{"formula": "Sr2LuAgF8", "sg": "I4/mmm", "xc": "DFT (PBEsol)", "remark": "without LO-TO splitting", "ω_max(Γ) [1/cm]": 421}
{"formula": "GaAl2N3", "sg": "P63mc", "case": "at 12 GPa", "xc": "M06-SX", "calculated minimum vertical band gap [eV]": 5.468, "experiment": "GaAl2N3 (alloy, P63mc): band gap 4.87 eV (film, optical transmittance and reflectance)"}
{"formula": "zinc-blende cobalt mononitride", "case": "-4.5% uniaxial strain along [110]", "xc": "DFT (PBEsol)", "V/N [Å³/atom]": 9.1}
{"formula": "BaBi2S4", "sg": "R-3m", "case": "on the lattice of SrBi2S4", "xc": "B3LYP", "calculated band-gap energy [eV]": 2.05}